First-principles data

Crystal, Symmetry, expt., Method, Remark, Result
AlAgTe₂, "I4̄2d, No. 122", -, r2SCAN+rVV10, -, total magnetic moment per atom 0.0 μB/atom
NbO₂F, "Cm, No. 8", "NbO2F (alloy, Pm-3m): band gap 3.2 eV", r2SCAN, -, "calculated smallest direct band-gap energy Eg,dir 3.46 eV"
Te₂SeO₇, "Pnma, No. 62", -, r2SCAN+D4, -, heat of formation -0.9 eV/atom
OsCaH₈, "P422, No. 89", -, r2SCAN, -, heat of formation -0.2 eV/atom
PN2H, R3, -, r2SCAN+rVV10, -, cell volume per atom 10 A^3/atom
SnAsI, P3m1, -, r2SCAN+rVV10, -, total magnetic moment per atom 0.0 μB/atom
AlPmSi, "I4₁md, No. 109", -, r2SCAN, 4f levels left out, calculated E_gap 0.0 eV
AlLiS₂, "I4̄2d, No. 122", -, LDA, -, absorption length at 30.4 nm (TDDFT) 421.1 nm; absorption length at 58.4 nm (TDDFT) 26.7 nm; R(30.4 nm) from TDDFT 0.15 %; R(58.4 nm) from TDDFT 5.8 %; ratio of the absorption depth at 30.4 nm to that at 58.4 nm 15.8